DFT results

Task: estimate the DFT (r2SCAN) result for Zn7S4Se3 (R3m) (R3m chemical order, 43% hetero-pairs).
Answer: V/N 20.9 A^3/atom

Task: estimate the vdW-DF-C09 result for TaMo3S8 (Imm2) (+1% uniaxial strain along [010]).
Answer: DOS within ~0.4 eV of E_F 0.231 states/eV per atom

Task: estimate the DFT-PBE result for Li2MgMn3O8 (R-3m) ((0001) in-plane biaxial strain of -0.8%).
Answer: maximum site-projected spin moment 2.784 μ_B, E_strained − E_unstrained 1.425 meV/atom and avg. in-plane stress (+ = tension) -2.474 GPa
Experiment gives unstrained Li2MgMn3O8 (cation-ordered cubic spinel, P4332) an ordered moment of 3 μB (powder, for Mn, 1.8 K, SQUID magnetisation isotherm up to 7 T).

Task: estimate the DFT-PBE result for ordered Sc0.75Al0.125In0.125N (P2/m) (-0.5% uniaxial strain parallel to [010]).
Answer: longest In bond length in the first coordination shell 2.287 Å and mean ε_trans 0.103 %

Q: What does DFT-PBE give for ordered Zr0.5Ti0.5N (P4/mmm)?
A: The V/N is 11.0 A^3/atom.

Task: estimate the DFT-PBEsol result for CoNi6Cu (P4/mmm) (+1.6% uniaxial strain parallel to [001]).
Answer: DOS within ~0.2 eV of E_F 1.174 states/eV per atom, spin polarisation in the vicinity of the Fermi level -71.88 %, maximum site-projected spin moment 1.835 μ_B and E_strained − E_unstrained 1.364 meV/atom

Task: estimate the DFT-PBE result for Ru2Ir2Cu3Al7 (P4mm) ((100) in-plane biaxial strain of -2.4%).
Answer: cell parameter along the c axis 20.25 Å, crystal density 8.687 g/cm³, mean nearest-neighbour distance 2.554 Å, minimum first-shell coordination distance d_min of Ir 2.548 Å, longest Ir bond length in the first coordination shell 3.094 Å and strain perpendicular to the (100) plane 2.483 %

Q: What does DFT-PBE give for SnSiO4 (F-43m)?
A: The K_0 is 104 GPa.

Q: What does DFT-PBE give for Nb2W3C2N3 (P-6m2) ((0001) in-plane biaxial strain of -2%)?
A: The V/N is 10.4 A^3/atom.

Q: What does DFT-PBEsol give for RuAg (Cmmm) (at a pressure of 6 GPa) (remark: doubtful)?
A: The magnetic moment per atom is 0.21 μB/atom.

Task: estimate the DFT (r2SCAN) result for arsenopyrite iron arsenide sulfide ((100) plane strained biaxially by -4.5%, remaining dimensions unchanged) (remark: doubtful).
Answer: electron band mass 2.10 m₀

Q: What does DFT-PBE give for α-quartz silicon(IV) oxide (P3221)?
A: The relative energy vs. the I4/mmm polymorph is -7.43 meV/atom.

Q: What does DFT (r2SCAN) give for B3 aluminum monophosphide ((001) in-plane biaxial strain of +2%)?
A: The V/N is 20.9 A^3/atom.

Q: What does GW (G0W0@PBE) give for cubic perovskite potassium trifluoromagnesate (Pm-3m) ((110) in-plane biaxial strain of +1%)?
A: The calculated lowest direct bandgap is 11.25 eV.

Q: What does DFT (r2SCAN) give for Y3GaO6 (R3) (remark: doubtful)?
A: The orientationally averaged effective hole mass (harmonic average) is 2.721 m₀.

Task: estimate the DFT-PBEsol result for CdZnSi2S6 (R3).
Answer: V/N 18.4 A^3/atom

Q: What does DFT (r2SCAN) give for In3Ag5O4 (C2/m) (remark: doubtful: it relaxed to a cell whose proportions differ from the given one's by over 8%)?
A: The formation enthalpy is -0.39 eV per atom.

Q: What does BLYP give for Ba2Bi2O5 (P21/c) ((001) in-plane biaxial strain of +1.2%)?
A: The calculated lowest direct bandgap is 2.060 eV.

Q: What does DFT-PBEsol give for RuFe4 (Fmmm)?
A: The DOS within ~0.2 eV of E_F is 0.976 states/eV per atom, the spin polarisation in the vicinity of the Fermi level is 14.23 % and the maximum site-projected spin moment is 2.360 μ_B.

Task: estimate the revPBE+D3(BJ) result for a 2D slab of Bi5SbSeTe8 (+2% equibiaxial in-plane strain).
Answer: CBM depth below vacuum 4.76 eV

Task: estimate the PBE+D3 result for Si2GeSb4 (P21/m).
Answer: DOS within ~0.4 eV of E_F 0.340 states/eV per atom

Task: estimate the DFT (LDA) result for indium orthoniobate (Cmmm).
Answer: crystal density 6.265 g/cm³, mean nearest-neighbour distance 1.988 Å, a-axis lattice constant 6.704 Å, lattice parameter b 6.897 Å, cell parameter along the c axis 3.115 Å and In-site bond length averaged over the 6 nearest neighbours 2.131 Å

Task: estimate the WC result for HfH2 (Fm-3m) (on the lattice of TiH2).
Answer: calculated electronic band gap 0.00 eV

Q: What does hybrid DFT (HSE06) give for GeSi11 (Pmm2) (+3% uniaxial strain parallel to [010])?
A: The calculated electronic band gap is 0.84 eV.

Q: What does DFT-PBE give for TiTa2NbRu4 (Cmmm) (at 8 GPa)?
A: The calculated electronic band gap is 0.00 eV.

Task: estimate the SevenNet-0+D3(BJ) (machine-learned potential) result for Cu2GaInO4 (P-3m1).
Answer: formation enthalpy -1.23 eV per atom

Task: estimate the DFT (LDA) result for stannic sulfide (Fd-3m).
Answer: a-axis lattice constant 10.25 Å, crystal density 4.516 g/cm³ and mean nearest-neighbour distance 2.555 Å
Experimentally, SnS2 (hexagonal, P-3m1) has a density of 4.5 g/cm³.

Task: estimate the MACE-MPA-0 (machine-learned potential) result for Nb2S5 (Pmm2).
Answer: V/N 22.9 A^3/atom

Q: What does DFT-PBE give for LiFePO4 (I-4) (spins alternating (110) planes)?
A: The V/N is 12.4 A^3/atom.
As measured, LiFePO4 (Pnma) has a volume of 10.39 Å³/atom (293 K, diffraction).

Q: What does hybrid DFT (HSE06) give for MnGeS2 (C2/m)?
A: The maximum site-projected spin moment is 4.456 μ_B.

Task: estimate the DFT (r2SCAN) result for K2BiAsSnS6 (P3) ((0001) in-plane biaxial strain of +1%).
Answer: strain perpendicular to the (0001) plane -0.476 %

Q: What does PBE0@PBE give for HfGe2SiO8 (Pmmm)?
A: The calculated electronic band gap is 4.00 eV.